According to PBEsol, monoclinic ordered In$_{0.5}$Ga$_{0.5}$P$_{0.5}$Sb$_{0.5}$ in #8 has a unit cell dimension a of 14.01 Å, a cell parameter along the b axis of 4.231 Å, a unit cell dimension c of 12.01 Å, a ρ$_{calc}$ of 5.233 g cm⁻³, an average nearest-neighbor distance of 2.482 Å and a cell angle beta (conventional cell) of 115.6 degrees.
At the PBEsol level, delta′-NbN in P63/mmc (+2% uniaxial strain along [0001]) shows a unit cell dimension a of 2.945 Å, a unit cell dimension c of 5.616 Å, a ρ$_{calc}$ of 8.416 g cm⁻³, an average nearest-neighbor distance of 2.205 Å, a d$_{min}$(Nb–first shell) of 2.205 Å and a first-shell Nb bond distance (max.) of 2.205 Å. Experimentally, unstrained NbN (hexagonal, P63/mmc) has a = 2.968, c = 5.548 Å. Experimentally, unstrained NbN (phase not stated) has a density of 8.4 g/cm³ (298 K).
At the r2SCAN level, rock-salt CaO in Fm-3m (at 9 GPa) shows a unit cell dimension a of 4.704 Å, a ρ$_{calc}$ of 3.579 g cm⁻³, an average nearest-neighbor distance of 2.352 Å, a d$_{min}$(O–first shell) of 2.352 Å, a first-shell O bond distance (max.) of 2.352 Å and a volumetric strain of -6.435 %. In the lab, CaO (face-centred cubic, Fm-3m) at ambient pressure shows a = 4.81 Å. In the lab, CaO (lime, cubic, Fm-3m) at ambient pressure shows a density of 3.32 g/cm³.
At the LDA level, orthorhombic ordered Mg$_{0.5}$Zn$_{0.5}$F$_{2}$ in #65 (-0.75% biaxial strain parallel to (001)) shows a unit cell dimension a of 6.433 Å, a cell parameter along the b axis of 6.464 Å, a unit cell dimension c of 3.074 Å, a ρ$_{calc}$ of 4.305 g cm⁻³, an average nearest-neighbor distance of 1.956 Å and a d$_{min}$(Mg–first shell) of 1.937 Å.
According to PBEsol, tetragonal ordered W$_{0.75}$Mo$_{0.25}$O$_{3}$ in #75 has a unit cell dimension a of 5.239 Å, a unit cell dimension c of 7.882 Å, a ρ$_{calc}$ of 6.443 g cm⁻³ and an average nearest-neighbor distance of 1.827 Å.
According to r2SCAN, K2PtC2 in P-3m1 (+3% uniaxial strain along [11-20]) has a unit cell dimension a of 5.116 Å, a unit cell dimension c of 5.195 Å, a ρ$_{calc}$ of 4.104 g cm⁻³, an average nearest-neighbor distance of 2.091 Å, a d$_{min}$(K–first shell) of 2.979 Å and a first-shell K bond distance (max.) of 3.059 Å. In experiments on unstrained K2PtC2 (P-3m1), a = 5.094, c = 5.227 Å (4 K, neutron powder diffraction).
According to PBE, rhombohedral TaV$_{2}$MoO$_{6}$ in #146 (+0.5% uniaxial deformation along [0001]) has a unit cell dimension a of 4.885 Å, a unit cell dimension c of 15.42 Å, a ρ$_{calc}$ of 7.422 g cm⁻³, an average nearest-neighbor distance of 2.006 Å, a d$_{min}$(Ta–first shell) of 2.071 Å and a first-shell Ta bond distance (max.) of 2.149 Å.
At the PBEsol level, SiGe in R3m (-0.5% biaxial strain in the (11-20) plane) shows a unit cell dimension a of 3.910 Å, a unit cell dimension c of 38.19 Å, a ρ$_{calc}$ of 3.955 g cm⁻³, an average nearest-neighbor distance of 2.379 Å, a d$_{min}$(Ge–first shell) of 2.390 Å and a first-shell Ge bond distance (max.) of 2.442 Å.
According to PBE, L10 MnGa (under 3 GPa) has a unit cell dimension a of 2.691 Å, a unit cell dimension c of 3.620 Å, a ρ$_{calc}$ of 7.897 g cm⁻³ and an average nearest-neighbor distance of 2.626 Å.
At the r²SCAN+D3(BJ) level, trigonal ordered In$_{0.25}$Ga$_{0.75}$Se$_{0.75}$S$_{0.25}$ in #156 (-1% biaxial strain parallel to (0001)) shows a unit cell dimension a of 3.732 Å, a unit cell dimension c of 16.28 Å, a ρ$_{calc}$ of 5.013 g cm⁻³, an average nearest-neighbor distance of 2.460 Å, a d$_{min}$(Ga–first shell) of 2.378 Å and a first-shell Ga bond distance (max.) of 2.610 Å.
At the PBEsol level, Pt2GeSi in Pmc21 (-1.2% uniaxial strain along [001]) shows a unit cell dimension a of 3.682 Å, a cell parameter along the b axis of 6.019 Å, a unit cell dimension c of 5.591 Å, a ρ$_{calc}$ of 13.16 g cm⁻³, an average nearest-neighbor distance of 2.434 Å and a d$_{min}$(Ge–first shell) of 2.489 Å.
According to PBEsol, TiHfO4 in F-43m has a unit cell dimension a of 8.623 Å, a ρ$_{calc}$ of 3.008 g cm⁻³, an average nearest-neighbor distance of 1.825 Å, a d$_{min}$(Hf–first shell) of 1.930 Å and a first-shell Hf bond distance (max.) of 1.930 Å. Experimentally, TiHfO4 (Pbcn) has a density of 7.21 g/cm³.
According to PBEsol, orthorhombic MoB$_{4}$ (molybdenum tetraboride) in #71 (+2% biaxial strain parallel to (001)) has a unit cell dimension a of 3.001 Å, a cell parameter along the b axis of 5.052 Å, a unit cell dimension c of 5.736 Å, a ρ$_{calc}$ of 5.316 g cm⁻³, an average nearest-neighbor distance of 1.860 Å and a d$_{min}$(B–first shell) of 1.775 Å. In experiments on unstrained MoB4 (hexagonal), the density is 6.18 g/cm³ (theoretical density).
According to PBE, monoclinic PrDy$_{3}$CoS$_{7}$ in #8 has a unit cell dimension a of 12.46 Å, a cell parameter along the b axis of 3.797 Å, a unit cell dimension c of 11.65 Å and a cell angle beta (conventional cell) of 102.1 degrees.
According to rev-vdW-DF2, AlB2P3 in Cmcm (at 3 GPa) has a unit cell dimension a of 3.361 Å, a cell parameter along the b axis of 18.25 Å, a unit cell dimension c of 6.377 Å, a ρ$_{calc}$ of 2.404 g cm⁻³, an average nearest-neighbor distance of 1.908 Å and a d$_{min}$(B–first shell) of 1.837 Å.
According to PBE+D3(BJ), rhombohedral Sb$_{2}$Se$_{2}$Te in #166 (+1% biaxial strain parallel to (0001)) has a unit cell dimension a of 4.150 Å, a unit cell dimension c of 28.26 Å, a ρ$_{calc}$ of 6.252 g cm⁻³, an average nearest-neighbor distance of 2.890 Å, a d$_{min}$(Te–first shell) of 3.140 Å and a first-shell Te bond distance (max.) of 3.140 Å. In experiments on unstrained Sb2Se2Te (tetradymite type, R-3m), a = 4.105 Å.
At the PBE+D3(BJ) level, β-zirconium chloronitride (under 3 GPa) shows a unit cell dimension a of 3.576 Å, a unit cell dimension c of 26.49 Å, a ρ$_{calc}$ of 4.776 g cm⁻³, an average nearest-neighbor distance of 2.319 Å, a d$_{min}$(N–first shell) of 2.114 Å and a first-shell N bond distance (max.) of 2.166 Å. In the lab, ZrNCl (R-3m) at ambient pressure shows a = 3.605, c = 27.672 Å (single crystal, single-crystal X-ray diffraction).
According to PBE, Na3HF2 in C2/m has a unit cell dimension a of 10.60 Å, a cell parameter along the b axis of 4.728 Å, a unit cell dimension c of 6.697 Å, a ρ$_{calc}$ of 2.254 g cm⁻³, an average nearest-neighbor distance of 2.349 Å and a cell angle beta (conventional cell) of 108.5 degrees.
At the PBE level, orthorhombic Fe$_{4}$Pt$_{3}$Pd in #65 (-0.5% biaxial strain parallel to (010)) shows a unit cell dimension a of 5.419 Å, a cell parameter along the b axis of 10.92 Å, a unit cell dimension c of 3.747 Å, a ρ$_{calc}$ of 13.71 g cm⁻³, an average nearest-neighbor distance of 2.683 Å and a d$_{min}$(Pd–first shell) of 2.689 Å.
At the PBEsol level, β-trisilicon tetranitride in #176 (-0.5% biaxial strain parallel to (0001)) shows a unit cell dimension a of 7.589 Å, a unit cell dimension c of 2.917 Å, a ρ$_{calc}$ of 3.202 g cm⁻³, an average nearest-neighbor distance of 1.731 Å, a d$_{min}$(Si–first shell) of 1.727 Å and a first-shell Si bond distance (max.) of 1.738 Å. As measured, unstrained Si3N4 (β, P63/m) has a = 7.607, c = 2.91 Å (ceramic, sintered with BeO addition, X-ray diffraction) and a density of 3.187 g/cm³ (X-ray density).
At the PBE level, tetragonal Tl$_{6}$Sb$_{5}$Bi in #115 shows a unit cell dimension a of 4.833 Å, a unit cell dimension c of 20.48 Å, a ρ$_{calc}$ of 7.096 g cm⁻³, an average nearest-neighbor distance of 2.952 Å, a d$_{min}$(Tl–first shell) of 2.945 Å and a first-shell Tl bond distance (max.) of 3.012 Å.
At the PBE level, cubic double perovskite Sr$_{2}$ZnMoO$_{6}$ shows a unit cell dimension a of 8.018 Å, a ρ$_{calc}$ of 5.574 g cm⁻³, an average nearest-neighbor distance of 2.122 Å, a d$_{min}$(O–first shell) of 1.923 Å and a first-shell O bond distance (max.) of 2.086 Å.
According to PBEsol, InNbO2Te2 in P21 has a unit cell dimension a of 6.413 Å, a cell parameter along the b axis of 6.086 Å, a unit cell dimension c of 6.425 Å, a ρ$_{calc}$ of 6.663 g cm⁻³, an average nearest-neighbor distance of 2.269 Å and a cell angle beta (conventional cell) of 100.4 degrees.
At the PBEsol level, MgAg2Cd in Fm-3m shows a unit cell dimension a of 6.589 Å, a ρ$_{calc}$ of 8.184 g cm⁻³ and an average nearest-neighbor distance of 2.853 Å. In experiments on it, a = 6.639 Å (diffraction).
At the PBEsol level, trigonal ordered Ga$_{0.5}$Al$_{1.5}$BN$_{3}$ in #156 (under 12 GPa) shows a unit cell dimension a of 2.906 Å, a unit cell dimension c of 14.28 Å, a ρ$_{calc}$ of 4.075 g cm⁻³, an average nearest-neighbor distance of 1.703 Å, a d$_{min}$(Al–first shell) of 1.808 Å and a first-shell Al bond distance (max.) of 1.864 Å.
According to PBE, monoclinic ordered Sn$_{1.5}$Ge$_{0.5}$SiN$_{4}$ in #6 (+2% biaxial strain parallel to (001)) has a unit cell dimension a of 8.501 Å, a cell parameter along the b axis of 3.271 Å, a unit cell dimension c of 8.376 Å, a ρ$_{calc}$ of 4.940 g cm⁻³, an average nearest-neighbor distance of 1.860 Å and a d$_{min}$(Si–first shell) of 1.747 Å.
According to PBE, orthorhombic ordered BaFe$_{2}$P$_{1.5}$As$_{0.5}$ in #38 has a unit cell dimension a of 5.452 Å, a cell parameter along the b axis of 5.451 Å and a unit cell dimension c of 12.37 Å.
According to PBE+U, Lu2MnNiO6 in P21/c has a unit cell dimension a of 5.174 Å, a cell parameter along the b axis of 5.530 Å, a unit cell dimension c of 9.055 Å and a cell angle beta (conventional cell) of 124.2 degrees.
According to r2SCAN, monoclinic TiTaSi$_{2}$ in #6 (under 7.5 GPa) has a unit cell dimension a of 4.414 Å, a cell parameter along the b axis of 7.451 Å, a unit cell dimension c of 7.025 Å, a ρ$_{calc}$ of 8.194 g cm⁻³, an average nearest-neighbor distance of 2.543 Å and a d$_{min}$(Si–first shell) of 2.523 Å.
At the r2SCAN level, rhombohedral ZnGeTi$_{2}$O$_{6}$ in #146 (-1% biaxial strain parallel to (0001)) shows a unit cell dimension a of 5.089 Å, a unit cell dimension c of 14.79 Å, a ρ$_{calc}$ of 4.952 g cm⁻³, an average nearest-neighbor distance of 1.915 Å, a d$_{min}$(O–first shell) of 1.865 Å and a first-shell O bond distance (max.) of 2.055 Å.
At the PBE level, orthorhombic ordered In$_{0.5}$Ga$_{0.5}$P in #31 (-2.25% biaxial strain parallel to (001)) shows a unit cell dimension a of 3.953 Å, a cell parameter along the b axis of 7.944 Å, a unit cell dimension c of 5.845 Å, a ρ$_{calc}$ of 4.460 g cm⁻³, an average nearest-neighbor distance of 2.410 Å and a d$_{min}$(In–first shell) of 2.532 Å.
At the PBEsol level, alpha-BIBO in #5 (-2.4% uniaxial deformation along [001]) shows a unit cell dimension a of 7.099 Å, a unit cell dimension c of 6.406 Å, a ρ$_{calc}$ of 4.976 g cm⁻³, an average nearest-neighbor distance of 1.451 Å, a d$_{min}$(Bi–first shell) of 2.132 Å and a first-shell Bi bond distance (max.) of 2.595 Å. In the lab, BiB3O6 (monoclinic, C2) shows a = 7.116, b = 4.993, c = 6.508 Å (crystal structure from earlier work, on the paper's own axes). In the lab, unstrained BiB3O6 (α, C2) shows a density of 5.033 g/cm³ (single crystal).